MS0 run on InBiSb6Te12 (P1, No. 1), Sn dopant on a Sb site (Sn_Sb) (site 4 of 6), site fraction 1/12 (remark: doubtful: it includes the strain energy of another functional's geometry) finished: substitution energy = -0.11 eV
r²SCAN run on InCa4Sb (P4/mmm, No. 123) finished: lattice constant a = 5.345 Å, lattice constant c = 7.525 Å
r²SCAN run on Ag3K3Sb2 (R-3m, No. 166) finished: elastic constant C44 = 12.64 GPa, Poisson's ratio (Hill average) = 0.288, longitudinal speed of sound in a polycrystal = 2.811 km/s, transverse speed of sound in a polycrystal = 1.535 km/s, elastic Debye temperature = 162.0 K
GGA-PBEsol run on CuBSe2 (C2/m, No. 12), As dopant on a Se site (As_Se) (4-fold site), site fraction 1/16 finished: density of states within about 0.4 eV of the Fermi level = 0.249 states/eV per atom
r²SCAN run on MnPdTe (R3m), Mg substituting for Mn, 1 in 8 finished: density of states within about 0.4 eV of the Fermi level = 0.078 states/eV per atom, spin polarisation near the Fermi level = -1.62 %, net spin moment of the cell = 4.988 μB, largest spin moment on one atom = 4.300 μB
AM05 run on NiAs-type BaO, Lu dopant on a Ba site (Lu_Ba), site fraction 1/18 (remark: doubtful: it includes the strain energy of another functional's geometry) finished: substitution energy = -0.37 eV
r²SCAN run on AuRb3I2 (100) surface (I4/mmm, No. 139), thickness t = 5.1 Å finished: ionization potential = 5.19 eV
r²SCAN run on Y2PtIn, (110) film, about 10 Å thick (on the ordered crystal's own axes), with Cd for the outermost In finished: work function = 3.37 eV
WC run on Bi2Cs2O5 (P1, No. 1) (remark: doubtful: it includes the strain energy of another functional's geometry) finished: formation energy = -1.26 eV per atom
HSE run on BeZnTe2 (I-42d), (110) surface, 4.1 Å film finished: surface energy = 0.27 J/m²
r²SCAN run on CrIrTlO6 (P312, No. 149) (remark: doubtful) finished: density of states within about 0.4 eV of the Fermi level = 0.393 states/eV per atom, largest spin moment on one atom = 2.055 μB
r²SCAN run on NiBi2Sr2Te2O12 (R-3, No. 148) finished: formation energy = -1.76 eV per atom
PBEsol+D3(BJ) run on AgNaC2 (110) surface (P4/mmm, No. 123), thickness t = 15.8 Å finished: ionization potential = 5.35 eV
HSE run on GaIrYLa, (010) slab, ~10 Å thick, indexed on the ordered crystal's axes, outermost Ga replaced by Sn finished: calculated band gap = 0.00 eV
r²SCAN+rVV10 run on AlCoRhRu (11-20) surface (P3m1, No. 156), thickness t = 6.8 Å finished: surface energy = 2.60 J/m²
optPBE-vdW run on Co3Mo2Si4 (010) surface (Imm2, No. 44), thickness t = 11.6 Å finished: work function = 4.75 eV
GW (G0W0 from r²SCAN) run on MnCl2Br2 (P-1, No. 2) finished: calculated widest gap near the Fermi level = 1.653 eV, calculated gap between filled and empty levels = 1.653 eV
rev-vdW-DF2 run on PtSn2S4Se2, neutral S vacancy (V_S) (site 2 of 4) in a sheet, 27 atoms/cell (remark: doubtful) finished: ionization potential = 5.49 eV
r²SCAN run on LaY5As6 (C2/m), neutral La-on-Y antisite (site 3 of 3), 36-atom cell finished: density of states within about 0.4 eV of the Fermi level = 0.081 states/eV per atom
HSE run on Cs2PdAuO4 (Amm2), (010) surface, 7.8 Å film finished: work function = 4.36 eV
HSE run on Zn2Al3 (P-3m1), (11-20) surface, 9.8 Å film finished: calculated band gap = 0.00 eV
r²SCAN run on ordered Tl2S0.5Se0.5 (P-1, No. 2) finished: density of states within about 0.4 eV of the Fermi level = 0.060 states/eV per atom, shear modulus (Hill average) = 7.46 GPa, Young's modulus (Hill average) = 19.38 GPa, Poisson's ratio (Hill average) = 0.299, longitudinal speed of sound in a polycrystal = 1.815 km/s, transverse speed of sound in a polycrystal = 0.973 km/s
LDA run on Hg3STe2 (Cmc21) (remark: doubtful: it includes the strain energy of another functional's geometry) finished: formation energy = -0.18 eV per atom
HSE run on AuKCl2 (100) surface (C2/m, No. 12), thickness t = 12.2 Å finished: electron affinity = 2.26 eV
MACE-MPA-0 (machine-learned potential) run on InCo8 (I4/mmm, No. 139) finished: shear modulus (Hill average) = 81.82 GPa, Young's modulus (Hill average) = 211.5 GPa, elastic constant C11 = 286.0 GPa, elastic constant C12 = 93.23 GPa, elastic constant C13 = 131.5 GPa, elastic constant C33 = 244.2 GPa
LDA run on Zn3TiZr2 (101) surface (P4/mmm, No. 123), thickness t = 12.2 Å (remark: doubtful: it includes the strain energy of another functional's geometry) finished: surface energy = 2.23 J/m²
HISS+SOC run on ScLa2Ge2 (100) surface (P4/mbm, No. 127), thickness t = 7.5 Å (remark: doubtful: it includes the strain energy of another functional's geometry) finished: surface energy = 1.35 J/m²
HSE run on ReSrO3 (C2/m, No. 12), Sb dopant on a Re site (Sb_Re), site fraction 1/6 finished: lattice constant a = 12.93 Å, lattice constant b = 5.776 Å, lattice constant c = 4.264 Å, mean distance from the doped site to its 5 nearest neighbours = 2.108 Å, change in volume per atom = 1.743 %
LDA run on MgRh2Zn2 (P4/mbm), (100) surface, 10.3 Å film (remark: doubtful: it includes the strain energy of another functional's geometry) finished: surface energy = 1.94 J/m²
HISS run on TaBiBa2O6 (R-3, No. 148), Li dopant on a Ta site (Li_Ta), site fraction 1/4 finished: calculated widest gap near the Fermi level = 1.519 eV, calculated gap between filled and empty levels = 0.000 eV, net spin moment of the cell = 2 μB, largest spin moment on one atom = 0.240 μB [experimental value: TaBiBa2O6 (R-3): band gap = 3.2 eV (film, 40 nm, optical absorption)]
WC run on Sn5GaMg4 (110) surface (P4/mmm, No. 123), thickness t = 9.4 Å finished: work function = 3.77 eV
HSE run on Al8Mo3 (C2/m, No. 12), Ag dopant on an Al site (Ag_Al) (site 4 of 4), site fraction 1/24 finished: density of states within about 0.4 eV of the Fermi level = 0.189 states/eV per atom